First-principles data

DFT-r2SCAN run on Co in Fm-3m finished: density of states at the Fermi level = 0.621 states/eV per atom, Fermi-surface average of vF = 5.589 10⁵ m/s, electron spin polarization in an energy window around EF = -58.76 %, maximum local spin moment = 1.963 Bohr magnetons; vs measured: Co (cubic close-packed (fcc), nanocrystalline, Fm-3m): ordered moment = 1.8 μB (film, 21.6 nm, for Co, 300 K, SQUID magnetometry)
DFT (LDA) run on orthorhombic PtNiSi2 in No. 26 finished: density of states at the Fermi level = 0.242 states/eV per atom
DFT-PBE run on monoclinic TaMoSe4 in No. 8 finished: density of states at the Fermi level = 0.534 states/eV per atom
DFT-PBE run on monoclinic CuNi2I6 in No. 12, two-dimensional crystal, 2 monolayers (remark: not the ground state) finished: density of states at the Fermi level = 0.596 states/eV per atom, electron spin polarization in an energy window around EF = 57.13 %, maximum local spin moment = 1.122 Bohr magnetons